Task: estimate the r²SCAN+U result for FrCr(CO3)2 (R-3, No. 148).
Answer: field gradient Vzz (Fr) -50.7 ×10²¹ V/m², field gradient's asymmetry (Fr) 0.00, field gradient Vzz (Cr) 0.50 ×10²¹ V/m², field gradient's asymmetry (Cr) 0.00, quadrupole coupling size (Cr) 1.81 MHz and highest NQR line (Cr) 0.906 MHz

Q: What does r²SCAN+rVV10 give for Ba2BSe4 (P21/m)?
A: The bulk modulus is 31 GPa.

Task: estimate the r²SCAN+U+rVV10 shifted to the HSE06 gap result for MnHClF2 (P2_1/m, No. 11).
Answer: refractive index at long wavelengths 1.64, electronic permittivity 2.70, refractive index at 589 nm 1.66, birefringence at long wavelengths 0.035, birefringence at 589 nm 0.035 and Abbe number 51

Task: estimate the DFT-r2SCAN result for La2Pd3CuGa4 (P-4m2).
Answer: width of hyperbolic range 0.00 eV and mean interband ε2 from 800 to 2500 nm 39

Task: estimate the r²SCAN+rVV10 result for PbN2I2 (C2/m, No. 12).
Answer: hole mass (along a) 1.2 m_e, hole mass (along b) 1.5 m_e and hole mass (along c) 35 m_e

Task: estimate the DFT-r2SCAN result for La8Ga2Ti2O19 (Pm, No. 6).
Answer: volume 15.9 Å³/atom

Task: estimate the DFT-HSE06 result for Rb2MgIBr3 (Immm).
Answer: computed band gap 4.46 eV

Q: What does DFT-r2SCAN give for Co8NiSi4B2 (I-42m, No. 121)?
A: The states at the Fermi level per eV per atom of its element (Co 3d) is 0.36, the states at the Fermi level per eV per atom of its element (Ni 3d) is 0.14, the states at the Fermi level per eV per atom of its element (Si 3p) is 0.16 and the states at the Fermi level per eV per atom of its element (B 2p) is 0.089.

Task: estimate the r²SCAN+SOC result for C6H14N4S2 (P-1).
Answer: valence spin splitting 0.00 meV, valence spin splitting coefficient α 0.00 eV Å, conduction spin splitting 0.00 meV and conduction spin splitting coefficient α 0.00 eV Å

Q: What does DFT-HSE06 give for Na2BiInSe4 (P2/m, No. 10)?
A: The computed least direct gap is 1.99 eV, the computed band gap with spin-orbit coupling is 1.24 eV and the computed least direct gap with spin-orbit coupling is 1.87 eV.

Q: What does DFT-r2SCAN give for Ba4Re2O9(BO3) (Cm)?
A: The energy above hull is 0.0 meV/atom, the cohesive energy is 5.95 eV/atom, the density is 6.81 g/cm³ and the formation energy with spin-orbit coupling is -2.602 eV/atom.

Q: What does r²SCAN+rVV10 give for BaCaRhGa (R3m, No. 160)?
A: The interband ε2 (3 eV) is 5.8 and the interband ε2 (5 eV) is 2.6.

Task: estimate the DFT-r2SCAN result for LaAlSi (I4_1md, No. 109).
Answer: plasma frequency 1.43 eV, rms Fermi velocity 4.31 ×10⁵ m/s, resistivity times mean free path 113 ×10⁻¹⁶ Ω m², lowest plasma frequency 1.32 eV, highest plasma frequency 1.48 eV and resistivity times mean free path along best axis 106 ×10⁻¹⁶ Ω m²
In experiments on it, the plasma energy is 1.49 eV (single crystal, 295 K, infrared reflectivity).

Q: What does r²SCAN shifted to the HSE06 gap give for KDy(CO3)2 (C2/c, No. 15)?
A: The refractive index at 589 nm (at 25° from c) is 1.56, the refractive index at 589 nm (along b) is 1.69 and the refractive index at 589 nm (at 45° from a) is 1.69.

Q: What does DFT-r2SCAN give for Ba3SrY8Cu4O20 (Pm)?
A: The mean electron effective mass is 10.00 m_e.

Task: estimate the DFT-HSE06 result for Cs2PbAt2Cl2 (I4/mmm, No. 139).
Answer: computed least direct gap 2.97 eV, computed band gap with spin-orbit coupling 1.85 eV and computed least direct gap with spin-orbit coupling 1.85 eV